Calculated properties

Na₂CdPdCl₆ (space group P1) by r2SCAN+rVV10 => field gradient Vzz (Cd) -15.4 ×10²¹ V/m², field gradient's asymmetry (Cd) 0.11
zinc oxide (space group Pm3̄n) by r²SCAN => field gradient Vzz (Zn) -5.26 ×10²¹ V/m², field gradient's asymmetry (Zn) 0.00, quadrupole coupling size (Zn) 15.5 MHz, highest NQR line (Zn) 4.65 MHz, field gradient Vzz (O) 0.94 ×10²¹ V/m², field gradient's asymmetry (O) 0.00 [experimental value: ZnO (P63mc): quadrupole coupling 2.406 MHz (for Zn, for ⁶⁷Zn, at 296 K, by nuclear magnetic resonance, on a single crystal)]
Ca₂RhSn₆ (space group Amm2) by r²SCAN => field gradient Vzz (Rh) -4.31 ×10²¹ V/m², field gradient's asymmetry (Rh) 0.33
YRu2Ga2C (space group P4/mmm) by r²SCAN => field gradient Vzz (Ga) -2.29 ×10²¹ V/m², field gradient's asymmetry (Ga) 0.00, quadrupole coupling size (Ga) 9.46 MHz, highest NQR line (Ga) 4.73 MHz, field gradient Vzz (C) 2.92 ×10²¹ V/m², field gradient's asymmetry (C) 0.00
TlSrTaS4 (space group P21/m) by r2SCAN+rVV10 => field gradient Vzz (Tl) -2.80 ×10²¹ V/m², field gradient's asymmetry (Tl) 0.29, field gradient Vzz (Sr) 3.92 ×10²¹ V/m², field gradient's asymmetry (Sr) 0.45, quadrupole coupling size (Sr) 28.9 MHz, highest NQR line (Sr) 4.74 MHz
RbCr₃Te₅ (space group C2/m) by r2SCAN+rVV10 => field gradient Vzz (Rb) -3.65 ×10²¹ V/m², field gradient's asymmetry (Rb) 0.72, quadrupole coupling size (Rb) 11.8 MHz, highest NQR line (Rb) 6.37 MHz
Be₃(AsO₄)₂·2H₂O (space group C2/c) by r²SCAN => field gradient Vzz (As) 7.07 ×10²¹ V/m², field gradient's asymmetry (As) 0.43, quadrupole coupling size (As) 53.1 MHz, highest NQR line (As) 27.4 MHz
CuVP2S6 (space group P1) by r2SCAN+rVV10 => field gradient Vzz (Cu) 5.18 ×10²¹ V/m², field gradient's asymmetry (Cu) 0.19, quadrupole coupling size (Cu) 27.6 MHz, highest NQR line (Cu) 13.9 MHz, field gradient Vzz (V) -7.46 ×10²¹ V/m², field gradient's asymmetry (V) 0.57
Y₂Ir₃Si₅ (space group Ibam) by r²SCAN => field gradient Vzz (Y) 3.92 ×10²¹ V/m², field gradient's asymmetry (Y) 0.67
C₆H₁₁BrN₂O (space group P1̄) by r2SCAN+rVV10 => field gradient Vzz (O) -15.0 ×10²¹ V/m², field gradient's asymmetry (O) 0.76, quadrupole coupling size (O) 9.26 MHz, highest NQR line (O) 2.55 MHz, field gradient Vzz (Br) -1.95 ×10²¹ V/m², field gradient's asymmetry (Br) 0.91
DyCuGe (space group P6₃mc) by r²SCAN => field gradient Vzz (Cu) 5.32 ×10²¹ V/m², field gradient's asymmetry (Cu) 0.00, quadrupole coupling size (Cu) 28.3 MHz, highest NQR line (Cu) 14.1 MHz, field gradient Vzz (Ge) 2.78 ×10²¹ V/m², field gradient's asymmetry (Ge) 0.00
SrLa₃P₄ (space group P2/c) by r2SCAN+rVV10 => field gradient Vzz (Sr) 0.82 ×10²¹ V/m², field gradient's asymmetry (Sr) 0.08, quadrupole coupling size (Sr) 6.02 MHz, highest NQR line (Sr) 1.00 MHz